First-principles data

Within SevenNet-l3i5+D3(BJ) (machine-learned potential), Ta₃VN₄O₄ [Cm] (+3% [010] uniaxial strain, lateral dimensions fixed) is found to have an energy difference ΔE with respect to the unstrained lattice of 11.32 meV atom⁻¹ and a uniaxial tensile stress (negative in compression) of 8.917 GPa.
In₂Ga₂PSbAs₂ [C2] (at a pressure of 4 GPa) was studied in CHGNet 0.3.0 (machine-learned potential), where its volume per atom equals 25.0 Å^3/atom.
MnAuNiIn [F-43m] was studied in vdW-DF, where its net spin moment equals 1.00 Bohr magnetons per atom.
Within GGA-PBEsol, Hf₃Si₄Ge₇ [Cm] is found to have an average Hf-site bond length (4 nearest neighbors) of 2.713 Å.
B₂NP [P3m1] was studied in r²SCAN (remark: doubtful: it includes the strain energy of another functional's geometry), where its formation energy from the elements equals 0.00 eV/atom.
Within PBE+D3, tin gallium telluride (SnGa₄Te₇) [P-3m1] (same cell size and shape as GeGa₄Te₇) is found to have a computed energy band gap of 0.00 eV.
Within r²SCAN, SnSi2 [P3m1] is found to have a mean density of states in a window of roughly ±0.4 eV centred on E_F of 0.071 states/eV per atom.
Within GGA-PBE, beta-stannous fluoride is found to have a volume per atom of 19.3 Å^3/atom. Measurements on it find a volume of 18.11 Å³/atom (diffraction).
intermetallic Dy₃Co₆In₅ [Immm] was studied in GGA-PBE, where its formation energy from the elements equals -0.19 eV/atom.
SnSi₂C₃ [I-4m2] (+2.4% (001) biaxial strain) was studied in HSE06@PBE, where its computed energy band gap equals 2.16 eV.
intermetallic Fe₂CoNi [I4/mmm] was studied in EAM (force field), where its K_0 equals 140 GPa.
Within GGA-PBE, intermetallic HfCo₆Zn₅Ga [P-6m2] is found to have a lattice parameter a of 4.909 Å and a cell parameter along the c axis of 8.348 Å.
tungsten vanadium carbide (WVC₂) [P3m1] was studied in PET-OMat-S (machine-learned potential), where its volume per atom equals 12.2 Å^3/atom.
Within GW (G0W0 from PBE), GaAl3N4 [P3m1] (-1.6% uniaxial strain along [0001]) is found to have a computed direct gap E_g,dir of 4.999 eV. Experiment gives Al0.75Ga0.25N (alloy, wurtzite, P63mc) a band gap of 5.25 eV (film, 300 K, deep-UV photoluminescence).
Within GGA-PBE, zinc aluminum vanadium oxide (Zn₄AlVO₈) [P2/m] (+2.4% uniaxial deformation along [001]) is found to have a volume per atom of 10.6 Å^3/atom.
A sheet of Cd2PCl (+2.4% uniaxial strain in its plane, at right angles to a shortest lattice vector, other dimensions held) was studied in HSEsol, where its computed energy band gap equals 0.68 eV.